GaAl2N3 (space group P3m1), +3% uniaxial strain along [0001] by SevenNet-0 (machine-learned potential) → V/N 11.2 Å³ per atom
magnesium cadmium selenide MgCd2Se3 (space group No. 44) by GGA-PBEsol → unit-cell parameter a 4.281 Å, unit cell dimension b 12.80 Å, unit-cell parameter c 6.021 Å, theoretical density 4.892 g/cm3, average distance from each atom to its closest neighbor 2.591 Å
Ba3SnTi2O9 (space group Cmmm) by optB86b-vdW → computed electronic band gap 2.31 eV
zinc dichloride (space group No. 33) by PET-OMAD-S (machine-learned potential) → V/N 25.6 Å³ per atom [measured: ZnCl2 (P21/c): volume 25.33 Å³/atom (diffraction)]
Ta4AlSiC2 (space group No. 6), under 20 GPa by GGA-PBEsol → unit-cell parameter a 4.642 Å, unit cell dimension b 2.991 Å, unit-cell parameter c 7.377 Å, theoretical density 13.15 g/cm3, average distance from each atom to its closest neighbor 2.168 Å, mean first-shell distance ⟨R⟩ for the Ta site 2.176 Å
LiScN2Br2 (space group P21/c) by PET-MAD-S 1.6 (machine-learned potential) → polycrystalline shear modulus in the Voigt-Reuss-Hill approximation 14.72 GPa, Hill-averaged Young's modulus 39.07 GPa
HfSnS2Se2, two-dimensional crystal, uniaxially strained by +1.5% along a shortest lattice vector by GGA-PBE (remark: doubtful) → workfunction 5.99 eV
Al2Se3 (space group R3), +0.75% biaxial strain in the (0001) plane by GLLB-SC (remark: doubtful) → directionally averaged hole effective mass (harmonic mean) 1.438 mₑ